Simulation summary

According to PBEsol+D3, tetragonal SrHBr in P4/nmm has a volume of 20 Å³ per atom. Experimentally, SrHBr (P4/nmm) has a volume of 21.99 Å³/atom (diffraction). At the SevenNet-0 (machine-learned potential) level, AlNi in R-3m shows a volume of 13 Å³ per atom. In experiments on AlNi (Pm-3m), the volume is 11.96 Å³/atom (diffraction). At the PET-OMAD-S+D3(BJ) (machine-learned potential) level, Ta3N5 in Cmcm shows a volume of 12 Å³ per atom. Experimentally, it has a volume of 12.73 Å³/atom (diffraction). According to DFT-r2SCAN, Y2Sc3In3N8 in Cmm2 has a volume of 13 Å³ per atom. At the MACE-MPA-0 (machine-learned potential) level, orthorhombic Cd2SeSO8 in Amm2 shows a volume of 15 Å³ per atom. According to PBE+D3(BJ), rhombohedral ScSbSeTe<sub>2</sub> in R3m has a volume of 28 Å³ per atom. According to DFT-PBE, BaNbSbO6 in P312 has a volume of 16 Å³ per atom. According to PET-OMAD-S+D3(BJ) (machine-learned potential), rhombohedral Al<sub>2</sub>PAs in R3m has a volume of 21 Å³ per atom. According to SevenNet-l3i5+D3(BJ) (machine-learned potential), trigonal CuInP<sub>2</sub>Se<sub>6</sub> in P-31c has a volume of 22 Å³ per atom. According to DFT-r2SCAN, cubic InSn<sub>3</sub> in Fm-3m (remark: doubtful: the k-mesh, or the interpolation on it, may be too coarse) has a volume of 27 Å³ per atom. According to AM05, ReO3-type AlF<sub>3</sub> has a volume of 12 Å³ per atom. In experiments on AlF3 (R-3c), the volume is 10.92 Å³/atom (diffraction). At the PET-OMat-S (machine-learned potential) level, hexagonal Tl<sub>2</sub>VCS in P-6m2 shows a volume of 20 Å³ per atom. At the DFT (LDA) level, monoclinic Sb<sub>2</sub>Se<sub>2</sub>Te in C2/m shows a volume of 27 Å³ per atom. In experiments on Sb2Se2Te (R3m), the volume is 28.79 Å³/atom (diffraction). According to DFT-PBEsol, hexagonal NaSnN in P6<sub>3</sub>mc has a volume of 17 Å³ per atom. As measured, it has a volume of 17.44 Å³/atom (220 K, diffraction). According to SevenNet-0 (machine-learned potential), Pt3ZnS5O in Amm2 has a volume of 18 Å³ per atom. According to LDA+U, Ta2NbVO10 in Pm has a volume of 16 Å³ per atom. According to DFT-r2SCAN, orthorhombic CsO in Immm has a volume of 26 Å³ per atom. When it is measured, the volume is 26.11 Å³/atom (diffraction). At the PBEsol+D3(BJ)-ATM level, cubic Ru in Fm-3m shows a volume of 13 Å³ per atom. When Ru (P63/mmc) is measured, the volume is 13.57 Å³/atom (diffraction). At the DFT (LDA) level, orthorhombic Cr<sub>2</sub>MoWN<sub>4</sub> in Fmm2 (remark: doubtful) shows a volume of 9 Å³ per atom. At the DFT-PBEsol level, vacancy-ordered double perovskite Cs<sub>2</sub>TeCl<sub>6</sub> shows a volume of 31 Å³ per atom. As measured, it has a volume of 31.69 Å³/atom (diffraction). At the SevenNet-0 (machine-learned potential) level, monoclinic ScInSi<sub>2</sub>O<sub>7</sub> in C2 shows a volume of 12 Å³ per atom. According to DFT (LDA), YSc3In2P6 in C2/m has a volume of 19 Å³ per atom. At the DFT-PBE level, trigonal Si<sub>6</sub>SnGe<sub>5</sub> in P31m shows a volume of 23 Å³ per atom. According to GFN1-xTB (tight binding), diamond-cubic Ge has a volume of 24 Å³ per atom. Experimentally, it has a volume of 22.64 Å³/atom (298 K, diffraction).